Calculated properties

Calculations on the (201) surface of TaNb3C4 in Cmmm with r2SCAN yield a surface energy γ of 1.6 J/m².
With r2SCAN, we obtain for Ba1 Ge2 O5 in Cmce, #64 a hole polaron level above the VBM of 2.03 eV and a self-trapping energy of the hole polaron of 0.727 eV.
Calculations on zircon-type HoVO4 with DD-r2SCANH (remark: 4f levels left out) yield a DD-r2SCANH minimum direct gap minus fundamental gap of 0.00 eV.
As measured, Mn2 Mo3 O8 (P63mc) has an electronic permittivity of 4 (single crystal, along c, oscillator fit of polarised infrared reflectivity). Calculations on Mn2 Mo3 O8 in P63mc, #186 with HSE06, on the structure from r2SCAN yield an optical dielectric constant of 5.96.
With PBEsol ΔSCF, scaled to measurement, we obtain for Y3InO6 in R-3 an estimated lowest 4f→5d absorption energy of Ce³⁺ of 3.19 eV.
Calculations on C5 Ta1 Ti5 in C2/m, #12 with PBEsol yield a K0 of 243 GPa.
Calculations on a (10-2) slab of In1 Nb3 O9 in P21/m, #11 with band alignment in G0W0 (on r2SCAN's bands) (remark: about 0.4 eV less on a face of like energy; the crystal distorts in a learned potential) yield a quasiparticle ionisation energy (IE) from G_0W_0 of 8.65 eV and a G0W0 electron affinity of the most stable surface of 4.59 eV.
Calculations on Be_i in Ni31 Si12 in P321, #150 with r2SCAN (remark: with one Ni atom pushed out of its site) yield a lattice volume expansion due to a single beryllium interstitial of 8.0 Å3.
With r2SCAN, against HSE06's band edges, we obtain for Fe_i in Ag1 Cd1 Cu1 Ge1 Se4 in I-4, #82 a depth of the defect's deepest level from the nearer band edge of 0.36 eV.
In experiments on SnO (P4/nmm), the smallest direct gap is 2.5 eV. Calculations on alpha-SnO in P4/nmm, #129 with HSE06 yield a calculated direct band gap of 2.34 eV.
Calculations on Cu1 Pt2 in P-3m1, #164 with r2SCAN yield a mean atomic volume of 14 A^3/atom.
With r2SCAN, we obtain for Hf4 N5 Y1 in I4/m, #87 a modulus of rigidity (G) of 168 GPa and a Young's modulus of 414 GPa.
Calculations on Mo3 O36 Os1 Sc17 in P1, #1 with r2SCAN yield a K0 of 182 GPa.
Calculations on Cu_i in Nb2 O3 in C2/c, #15 with r2SCAN yield a Cu binding energy (one added atom) of -3.74 eV, a lattice volume expansion due to a single copper interstitial of 10.2 Å3 and a change in total magnetization of the cell upon insertion of one Cu atom of 0.00 μ_B.
Calculations on Pd8Pt7WF48 in R-3 with r2SCAN0 yield a calculated band gap of 2.1 eV.
With r2SCAN, we obtain for As1 Be2 Ta5 in I4/mcm, #140 a mean atomic volume of 15 A^3/atom.
Calculations on ordered Ga1.9375Al0.0625O3 in R3, #146 with B3LYP yield a mean atomic volume of 10 A^3/atom.
Experimentally, Cu2MgSiS4 (Pmn21) has a band gap of 3.2 eV (orthorhombic). With HSE06, we obtain for wurtz-stannite Cu2MgSiS4 a calculated band gap of 3.1 eV.
Calculations on Sb1 Sc5 Se5 in C2/m, #12 with r2SCAN yield a ρ of 4.87 g/cm^3, a ΔE vs. competing phases of 38 meV per atom, an atomisation energy per atom of 4.97 eV per atom and a DOS at the Fermi level of 0.37 per eV per atom.
With r2SCAN+rVV10, we obtain for Ba1 Bi2 Ga1 in Cmcm, #63 a magnetization M of 0.0 Bohr magnetons per atom.
With r2SCAN+rVV10, we obtain for Cs1 Cu2 Lu3 Te6 in P-3m1, #164 a ρ of 7.04 g/cm^3, a ΔE vs. competing phases of 71 meV per atom and an atomisation energy per atom of 4.26 eV per atom.
With r2SCAN, we obtain for chalcopyrite CdGeAs2 in I-42d, #122 a mean atomic volume of 25 A^3/atom.
With r2SCAN, we obtain for C1 Co14 Pd2 Si16 in P1, #1 (NSP calculation) an E_form of -0.3 eV per atom.
With r2SCAN, we obtain for As1 K1 Mn1 in P4/nmm, #129 an energy cost of the most favourable interchange of two atoms of different species of 3.88 eV.
With r2SCAN+rVV10, we obtain for RbInSb in C2/m an E_form of -0.5 eV per atom.
Calculations on Al4 Er1 Fe8 in I4/mmm, #139 with r2SCAN (remark: 4f levels left out) yield a calculated band gap of 0.0 eV.
With HSEsol, we obtain for VZn8Si7Sb16 in I-4 (no spin) a calculated band gap of 0.0 eV.
With r2SCAN+U+rVV10, we obtain for spinel CdFe2O4 a magnetization M of 0.0 Bohr magnetons per atom.
With r2SCAN, we obtain for La2 Pd12 Si7 in P-6, #174 (NSP calculation) a mean atomic volume of 16 A^3/atom.
With r2SCAN, we obtain for Al9 La3 Li2 in Immm, #71 an E_form of -0.4 eV per atom.
With r2SCAN, we obtain for Bi4 Cu3 La3 in I-43d, #220 an E_form of -0.8 eV per atom.
With r2SCAN, we obtain for ZrTaC in Pnma a modulus of rigidity (G) of 125 GPa and a Young's modulus of 309 GPa.